Simulation summary

GeSi$_2$N$_4$ (Cc, #9), neutral germanium vacancy, 28-atom cell
functional: DFT (PBE)
calculated widest DOS gap near the Fermi level E$_F$: 2.784 eV
calculated electronic gap between occupied and empty levels: 0.000 eV

2H-silicon carbide
functional: HSEsol
calculated widest DOS gap near the Fermi level E$_F$: 3.117 eV
calculated electronic gap between occupied and empty levels: 3.117 eV
experiment: band gap 3.33 eV (2H, indirect)

cobalt triantimonide skutterudite
functional: DFT (PBEsol)
calculated widest DOS gap near the Fermi level E$_F$: 0.288 eV
calculated electronic gap between occupied and empty levels: 0.288 eV
experiment: band gap 0.03 eV (skutterudite, ultraviolet photoemission spectroscopy)

ordered Ge$_{0.25}$Si$_{0.75}$O$_2$ (C2/m, #12), fluorine-on-oxygen substitution (site 1 of 3), 6.25% F
functional: DFT (PBE)
calculated widest DOS gap near the Fermi level E$_F$: 2.350 eV
calculated electronic gap between occupied and empty levels: 0.000 eV

BaSrTiSnO$_6$ (Pmm2, #25), neutral oxygen vacancy (next to 1 Ti), 30-atom cell
functional: hybrid DFT (HSE06)
calculated widest DOS gap near the Fermi level E$_F$: 2.883 eV
calculated electronic gap between occupied and empty levels: 1.022 eV
total magnetization of the cell: 2 Bohr magnetons
largest atomic spin magnetic moment: 0.552 Bohr magnetons

ordered Ge$_{0.5}$Si$_{0.5}$O$_2$ (Cmmm, #65)
functional: WC
calculated widest DOS gap near the Fermi level E$_F$: 2.448 eV
calculated electronic gap between occupied and empty levels: 2.448 eV

Mg$_3$SeTe$_2$ (P6$_3$mc, #186), indium-on-magnesium substitution (next to 1 Se and 3 Te), 1 in 18
functional: hybrid DFT (HSE06)
calculated widest DOS gap near the Fermi level E$_F$: 1.826 eV
calculated electronic gap between occupied and empty levels: 0.315 eV
total magnetization of the cell: 0.986 Bohr magnetons
largest atomic spin magnetic moment: 0.253 Bohr magnetons

ordered GaTe$_{0.25}$Se$_{0.25}$S$_{0.5}$ (P3m1, #156)
functional: HSE06@PBE
calculated widest DOS gap near the Fermi level E$_F$: 1.078 eV
calculated electronic gap between occupied and empty levels: 1.078 eV

Ba2SrTi3O9 (Amm2), La substituting for Ba (site 1 of 2), 1 in 4
functional: DFT (PBEsol)
calculated widest DOS gap near the Fermi level E$_F$: 2.021 eV
calculated electronic gap between occupied and empty levels: 0.000 eV

HfSn$_3$O$_8$ (Pmmm, #47), phosphorus-on-oxygen substitution (site 3 of 4), 1 in 16
functional: HSE06@PBE
calculated widest DOS gap near the Fermi level E$_F$: 1.262 eV
calculated electronic gap between occupied and empty levels: 1.262 eV
total magnetization of the cell: 1 Bohr magnetons
largest atomic spin magnetic moment: 0.271 Bohr magnetons

YSi$_2$TaO$_8$ (I-4m2, #119), neutral oxygen vacancy (site 1 of 2), 36-atom cell
functional: HSEsol
calculated widest DOS gap near the Fermi level E$_F$: 2.833 eV
calculated electronic gap between occupied and empty levels: 2.833 eV

ordered GaP$_{0.2}$As$_{0.8}$ (I-4, #82), silicon-on-gallium substitution (next to 4 As), 1 in 15
functional: DFT (r2SCAN)
calculated widest DOS gap near the Fermi level E$_F$: 1.353 eV
calculated electronic gap between occupied and empty levels: 0.000 eV
experiment: undoped GaP0.2As0.8 (alloy, F-43m): band gap 1.62 eV (300 K)